With PBE+D3(BJ), we obtain for Mo3VS8 (Imm2) (under +3% shear between [100] and [001]) a density of states within about 0.4 eV of the Fermi level of 0.244 states/eV per atom, an energy relative to the unstrained cell of 4.017 meV/atom and a shear stress of 2.522 GPa.
Calculations on CoNi3Si8 (Pm-3m) (ε_biax = +1.6% in the (110) plane, all other strains zero) with GGA-PBEsol yield a density of states within about 0.4 eV of the Fermi level of 0.191 states/eV per atom, an energy relative to the unstrained cell of 7.594 meV/atom and a mean in-plane stress, positive in tension of 5.875 GPa.
Calculations on NbW3S7Se (P3m1) (+1% strain applied along the [1-100] axis) with GFN1-xTB (tight binding) yield a density of states within about 0.4 eV of the Fermi level of 0.265 states/eV per atom, an energy relative to the unstrained cell of 0.896 meV/atom and a uniaxial stress, positive in tension of 1.618 GPa.
Calculations on Sr4V3O10 (I4/mmm) (under biaxial strain of +1% in the (001) plane) with GGA-PBE yield a density of states within about 0.4 eV of the Fermi level of 0.352 states/eV per atom, a spin polarisation near the Fermi level of 22.77 %, a largest spin moment on one atom of 0.417 μB, an energy relative to the unstrained cell of 2.581 meV/atom and a mean in-plane stress, positive in tension of 2.617 GPa.
With optB88-vdW, we obtain for MnFe2CoNi12 (R-3m) a density of states within about 0.4 eV of the Fermi level of 1.071 states/eV per atom, a spin polarisation near the Fermi level of -49.73 % and a largest spin moment on one atom of 3.138 μB.
Calculations on InCu3O2 (Cmme) with GGA-PBEsol yield a density of states within about 0.4 eV of the Fermi level of 0.267 states/eV per atom.
Calculations on Sr4Bi3 (I-43d) (+2.4% strain applied along the [111] axis) with LAK (remark: doubtful) yield a density of states within about 0.4 eV of the Fermi level of 0.553 states/eV per atom.
With GGA-PBEsol, we obtain for magnetite (Fe3O4) (Fd-3m) (under biaxial strain of +1.6% in the (001) plane) a density of states within about 0.4 eV of the Fermi level of 0.457 states/eV per atom, a largest spin moment on one atom of 3.356 μB, an energy relative to the unstrained cell of 3.475 meV/atom and a mean in-plane stress, positive in tension of 3.329 GPa. In the lab, unstrained Fe3O4 (Fd-3m) shows an ordered moment of 3.82 μB (for Fe, A site, polarized neutron diffraction).
With GGA-PBEsol, we obtain for Ba3SrSi8 (Cmmm) a density of states within about 0.4 eV of the Fermi level of 0.512 states/eV per atom.
Calculations on CoNi4Si10 (I4/m) (under +4.5% shear between [001] and [100]) with rSCAN yield a density of states within about 0.4 eV of the Fermi level of 0.210 states/eV per atom.
Calculations on PtSTe (P2_1/m) with PBE+D3(BJ) yield a density of states within about 0.4 eV of the Fermi level of 0.293 states/eV per atom.
With r2SCAN meta-GGA, we obtain for Hf5NbN6 (P-3m1) a density of states within about 0.4 eV of the Fermi level of 0.307 states/eV per atom.
Calculations on KFeF3 (P4/mmm) with r2SCAN meta-GGA (remark: doubtful) yield a density of states within about 0.4 eV of the Fermi level of 0.683 states/eV per atom.
With r2SCAN meta-GGA, we obtain for Fe7Co4Ni3 (P4/mmm) a density of states within about 0.4 eV of the Fermi level of 0.614 states/eV per atom, a spin polarisation near the Fermi level of -57.52 % and a largest spin moment on one atom of 3.141 μB.
With GGA-PBE, we obtain for MnFePtCo9 (P3m1) a density of states within about 0.4 eV of the Fermi level of 1.271 states/eV per atom, a spin polarisation near the Fermi level of -47.39 % and a largest spin moment on one atom of 3.015 μB.
Calculations on As2AlB3N6 (P3m1) (at 1 GPa) with GFN1-xTB (tight binding) yield a density of states within about 0.4 eV of the Fermi level of 0.221 states/eV per atom.
With GGA-PBE, we obtain for D023 MnPd3 (I4/mmm) (spins alternating (110) planes) (remark: doubtful) a density of states within about 0.4 eV of the Fermi level of 0.770 states/eV per atom.
Calculations on Ca3AsTaO7 (I4mm) with WC (remark: doubtful) yield a density of states within about 0.4 eV of the Fermi level of 0.054 states/eV per atom.
Calculations on VPt2Si3 (Pmc2_1) with r2SCAN meta-GGA yield a density of states within about 0.4 eV of the Fermi level of 0.305 states/eV per atom.
With r2SCAN meta-GGA, we obtain for CdP2 (Pa-3) a density of states within about 0.4 eV of the Fermi level of 0.457 states/eV per atom and an energy relative to the P43212 structure of 343.2 meV/atom.
With r2SCAN meta-GGA, we obtain for HfZrNb2O8 (Pmm2) (+2.25% biaxial strain in the (001) plane) (remark: doubtful: the average over energy may be far from the value at the Fermi level itself, and can even change the other way) a density of states within about 0.4 eV of the Fermi level of 0.495 states/eV per atom.
With DFT-LDA, we obtain for Ta2NbN3 (Pmc2_1) a density of states within about 0.4 eV of the Fermi level of 0.126 states/eV per atom.
With GFN1-xTB (tight binding), we obtain for C5Si7 (P3m1) (at 1.5 GPa) a density of states within about 0.4 eV of the Fermi level of 0.154 states/eV per atom.
With revPBE, we obtain for PbGe5C2 (P3m1) (at 0.5 GPa) a density of states within about 0.4 eV of the Fermi level of 0.184 states/eV per atom.
With GGA-PBE, we obtain for VNbO4 (P-42_1m) (ferromagnetic (100) sheets with alternating magnetization) (remark: doubtful) a density of states within about 0.4 eV of the Fermi level of 0.523 states/eV per atom.
With PBE+D3, we obtain for Mg10TlGa (C2) (-3% biaxial strain in the (001) plane) a density of states within about 0.4 eV of the Fermi level of 0.391 states/eV per atom.
With GGA-PBEsol, we obtain for hcp Ni (P6_3/mmc) (FM state) a density of states within about 0.4 eV of the Fermi level of 1.662 states/eV per atom, a spin polarisation near the Fermi level of -69.50 % and a largest spin moment on one atom of 0.674 μB. As measured, Ni (Fm-3m) has an ordered moment of 0.62 μB (for Ni, neutron scattering).
Calculations on Ta3AlC2 (P6_3/mmc) (-3% strain applied along the [0001] axis) with LAK yield a density of states within about 0.4 eV of the Fermi level of 0.191 states/eV per atom.
Calculations on CdTe5 (Pmna) with revPBE+D3(BJ) yield a density of states within about 0.4 eV of the Fermi level of 0.510 states/eV per atom.
Calculations on Co3S4 (Fd-3m) (+0.75% biaxial strain in the (110) plane) with GGA-PBEsol yield a density of states within about 0.4 eV of the Fermi level of 0.681 states/eV per atom.
Calculations on ZrHf3Si8 (Cm) (cell parameters taken from ZrTi3Si8) with GGA-PBE yield a density of states within about 0.4 eV of the Fermi level of 0.214 states/eV per atom.
Calculations on Ti5Ga4 (P6_3/mcm) with GGA-PBEsol yield a density of states within about 0.4 eV of the Fermi level of 1.057 states/eV per atom.